Computed values

PtSbS in P213 by a Pourbaix diagram (r2SCAN, with tabulated energies of ions and oxides) -> share of its atoms other than O and H that dissolve or leave as gas at pH 1 and 0.8 V 33 %, volume of the solids with oxygen that it turns into at pH 1 and 0.8 V, over its own 0.6, driving force to decompose in water at pH 1 and 0.8 V 1.41 eV per atom